Q: What does PET-OMat-S (machine-learned potential) give for KLaTiO4 (P4/nmm) (at 7.5 GPa)?
A: The volume per atom is 13.6 A^3/atom.
As measured, KLaTiO4 (P4/nmm) at ambient pressure has a volume of 14.20 Å³/atom (298 K, diffraction).

Q: What does PBEsol give for CaCO3 (Pnma) (+0.8% biaxial strain in the (001) plane)?
A: The volume per atom is 12.3 A^3/atom.
Measurements on unstrained CaCO3 (Pnma) find a volume of 11.35 Å³/atom (diffraction).

Task: estimate the r²SCAN result for cubic perovskite BTO.
Answer: volume per atom 12.9 A^3/atom
When it is measured, the volume is 12.89 Å³/atom (diffraction).

Q: What does PET-MAD-S 1.6 (machine-learned potential) give for NbP (I41md) (+1.5% biaxial strain in the (100) plane)?
A: The volume per atom is 16.3 A^3/atom.

Q: What does WC give for potassium scandium molybdate (No. 164) (under 1.5 GPa)?
A: The volume per atom is 16.7 A^3/atom.

Task: estimate the LDA result for PbMgF$_4$ (lead magnesium fluoride) (No. 31).
Answer: volume per atom 12.3 A^3/atom

Q: What does PBE give for InVNAs (No. 156)?
A: The volume per atom is 18.7 A^3/atom.

Task: estimate the PBEsol result for the Cu-Al compound CuAl$_3$ (No. 221).
Answer: volume per atom 14.8 A^3/atom

Q: What does CHGNet 0.3.0 (machine-learned potential) give for Na2WO4 (Fd-3m) (-3% uniaxial strain along [111])?
A: The volume per atom is 14.2 A^3/atom.
In experiments on unstrained Na2WO4 (Fd-3m), the volume is 13.59 Å³/atom (298 K, diffraction).

Q: What does PBE give for Sr$_2$CuWS$_6$ (strontium copper tungsten sulfide) (No. 225)?
A: The volume per atom is 21.7 A^3/atom.

Task: estimate the PBE result for Cs4RbF5 (C2/m).
Answer: volume per atom 27.6 A^3/atom

Task: estimate the LDA result for ordered Mg$_{0.2}$Zn$_{0.8}$S (No. 160).
Answer: volume per atom 19.3 A^3/atom

Task: estimate the r²SCAN result for ordered Sc$_{0.75}$In$_{0.25}$N (No. 11) (+1.5% uniaxial strain parallel to [100]).
Answer: volume per atom 11.9 A^3/atom

Task: estimate the PBE result for PbSc2TiO6 (R32) (at 6 GPa).
Answer: volume per atom 12.5 A^3/atom

Task: estimate the PET-OMat-S (machine-learned potential) result for PdSnSb$_2$ (palladium tin antimonide) (No. 160).
Answer: volume per atom 31.5 A^3/atom

Task: estimate the GFN1-xTB (tight binding) result for ordered Ga$_{0.8}$Al$_{0.2}$P$_{0.4}$As$_{0.6}$ (No. 160) (biaxially strained by -0.75% in the (0001) plane).
Answer: volume per atom 22.7 A^3/atom

Q: What does PET-OMat-S (machine-learned potential) give for zinc-blende GeC (F-43m)?
A: The volume per atom is 12.2 A^3/atom.

Task: estimate the PET-MAD-S 1.6+D3(BJ) (machine-learned potential) result for YGaAlN3 (Cm).
Answer: volume per atom 12.7 A^3/atom

Task: estimate the PBE+D3(BJ) result for TlGaSeTe (No. 156) (biaxially strained by -2.4% in the (0001) plane).
Answer: volume per atom 29.1 A^3/atom

Task: estimate the PET-OMAD-S (machine-learned potential) result for tellurium-I (biaxially strained by +1.5% in the (10$\bar{1}$0) plane).
Answer: volume per atom 32.1 A^3/atom
Experiment gives unstrained Te (P3121) a volume of 33.99 Å³/atom (diffraction).

Q: What does SevenNet-0 (machine-learned potential) give for the Pd-Ni-Au-In compound PdNi$_6$AuIn$_4$ (No. 25) (biaxially strained by +1.6% in the (001) plane)?
A: The volume per atom is 16.9 A^3/atom.

Task: estimate the PBEsol result for TiWTa2 (C2/c).
Answer: volume per atom 16.7 A^3/atom

Q: What does MACE-MPA-0 (machine-learned potential) give for the Pt-Ag-Cu-Al compound PtAgCuAl (No. 47) (+1% uniaxial strain parallel to [010])?
A: The volume per atom is 14.6 A^3/atom.

Q: What does PBE give for the Lu-Fe-Ga compound Lu$_3$Fe$_3$Ga$_8$ (No. 71)?
A: The volume per atom is 16.9 A^3/atom.